Calculated properties

With PBEsol, we obtain for Ge5 Si3 in Pm a ΔE_f of 0.03 eV atom⁻¹.
Calculations on Hf1 Mo1 N3 Ti1 in I4mm with MACE-MPA-0 (machine-learned potential) yield a volume of 10.7 Å³/atom.
Calculations on Ge1 N4 Si2 in P1 (ε = +1% along [010], all other strain components zero) with GFN1-xTB (tight binding) yield a calculated minimum direct band gap of 3.724 eV.
With LDA, we obtain for TlAlO2 in Fd-3m a calculated band gap E_g of 2.14 eV.
With PBEsol, we obtain for cubic BaTiO₃ in Pm3̄m a cell parameter a of 3.982 Å, a mass density of 6.133 g cm⁻³, an average nearest-neighbor distance of 2.156 Å, a minimum first-shell distance around Ba of 2.816 Å and a d_max from Ba to its first coordination shell of 2.816 Å. When it is measured, a = 4 Å (cubic perovskite, approximate) and the density is 6.017 g/cm³ (cubic, above 393 K).
With PBEsol, we obtain for HgAs2O6 in P-31m a wavenumber of the lowest-lying optical phonon at the Brillouin zone centre (negative if imaginary) of 98.17 cm^-1, a one-third of the trace of the high-frequency dielectric tensor of 5.008 and a mean long-wavelength refractive index of 2.238.
Calculations on Co1 Ni1 Pd1 Si6 in Imm2 (uniaxial strain ε = -0.8% along [010]) with r2SCAN yield an electronic DOS in a window of about ±0.2 eV centered on the Fermi energy of 0.138 states/eV per atom, an E(ε) − E(0) of 0.334 meV per atom and a uniaxial stress (tension positive) of -0.882 GPa.
Calculations on Al4 Au1 Mn1 in I422 with PBE yield an electronic DOS in a window of about ±0.2 eV centered on the Fermi energy of 0.391 states/eV per atom, a spin polarisation in the vicinity of the Fermi level of 8.87 % and a highest spin moment of any atom of 2.216 Bohr magnetons.
With PBEsol, we obtain for wurtzite LiI a static dielectric constant ε_0 of 5.0. Experimentally, LiI (Fm-3m) has a static permittivity of 16.85.
With GFN1-xTB (tight binding), we obtain for Ge1 Si5 in P3m1 (at a pressure of 1 GPa) a calculated band gap E_g of 0.45 eV.
With r2SCAN, we obtain for Cr2 Fe2 O7 in C2/m a highest spin moment of any atom of 3.690 Bohr magnetons.
Calculations on SnBiSbSe4 in R3m with rSCAN yield a calculated minimum direct band gap of 0.318 eV.
With AM05, we obtain for C1 N3 Ti4 in Cmmm (-1% (100) biaxial strain) an electronic DOS in a window of about ±0.2 eV centered on the Fermi energy of 0.340 states/eV per atom, an E(ε) − E(0) of 3.548 meV per atom and a mean biaxial stress (tension positive) of -6.494 GPa.
Calculations on TiPb2C3 in P3m1 with PBEsol yield a volume of 16.1 Å³/atom.
With PBEsol, we obtain for Co1 Hf2 Mn1 in P4/mmm (P4/mmm-type order, 67% pairs of dissimilar atoms) a calculated band gap E_g of 0.00 eV.
Calculations on ω-Ta in P6/mmm with PET-MAD-S 1.6 (machine-learned potential) yield a volume of 18.2 Å³/atom. When Ta (P-421m) is measured, the volume is 18.41 Å³/atom (diffraction).
With PBE, we obtain for Co4 Fe1 Pt3 in I4/mmm (+2% (001) biaxial strain) (remark: doubtful) a spin polarisation in the vicinity of the Fermi level of -71.56 % and an E(ε) − E(0) of 7.987 meV per atom.
With PBE, we obtain for a freestanding sheet of In1 Se1 a conduction band minimum below the vacuum level of 4.58 eV.
Calculations on Br3 Cl5 Zr2 in P1 (-2% (001) biaxial strain) with HSE06 yield a calculated minimum direct band gap of 4.226 eV.
With PET-OMAD-S (machine-learned potential), we obtain for CsCl-type SnTe a Debye temperature from elastic wave velocities of 121.7 K. In the lab, SnTe (Fm-3m) shows a Debye temperature of 130 K (calorimetric, thermodynamic Debye temperature).
Calculations on Al4 Cd1 in R3̄m (uniaxial strain ε = +2% along [112̄0]) with PBEsol yield a volume of 17.4 Å³/atom.
Calculations on S2 Se2 Ta1 W1 in P3m1 with optB88-vdW yield an electronic DOS in a window of about ±0.4 eV centered on the Fermi energy of 0.346 states/eV per atom.
With AM05, we obtain for Co1 Fe1 in Pm3̄m an electronic DOS in a window of about ±0.2 eV centered on the Fermi energy of 0.689 states/eV per atom, a spin polarisation in the vicinity of the Fermi level of -58.92 % and a highest spin moment of any atom of 2.724 Bohr magnetons. Experimentally, it has an ordered moment of 2.8 μB (for Fe, ordered alloy, approximate, neutron diffraction and magnetization).
With r2SCAN, we obtain for Al4 Ni3 O12 Y1 in Im3̄ a total magnetic moment per atom of 0.05 μB per atom.
With PBEsol, we obtain for a freestanding sheet of S1 Se1 V1 (lattice parameters set to MoSSe values) an average nearest-neighbor distance of 2.382 Å, a z_max − z_min of the atomic positions of 3.216 Å and an average V-site bond length (6 nearest neighbors) of 2.408 Å.
With LDA, we obtain for Al1 N3 P2 in C2/m a calculated band gap E_g of 0.00 eV.
With r2SCAN, we obtain for K2 Nb1 O6 Sb1 in Pm ([100]–[010] shear strain: +3%) an E(ε) − E(0) of 4.033 meV per atom and a τ_shear of 3.195 GPa.
Calculations on VC in Fm-3m (on the lattice of TaC) with PBEsol yield an average nearest-neighbor distance of 2.222 Å and an average V-site bond length (6 nearest neighbors) of 2.222 Å.
With rev-vdW-DF2, we obtain for Pt3 Se8 Ti1 in C2/m an electronic DOS in a window of about ±0.4 eV centered on the Fermi energy of 0.350 states/eV per atom.
Calculations on a freestanding sheet of S2 Se2 Si1 Sn1 (+3% in-plane biaxial strain) with LDA (remark: doubtful) yield a valence band maximum below the vacuum level of 6.31 eV.
With rSCAN, we obtain for O6 Pb2 Ti1 Zr1 in P4/mmm (remark: doubtful) a m_e* of 0.81 m₀.
With LDA, we obtain for Pb3Se2Te in C2/m (-1% biaxial strain in the (001) plane) a d_max from Te to its first coordination shell of 3.160 Å and an ε_⊥ (normal to the (001) plane) of 0.955 %.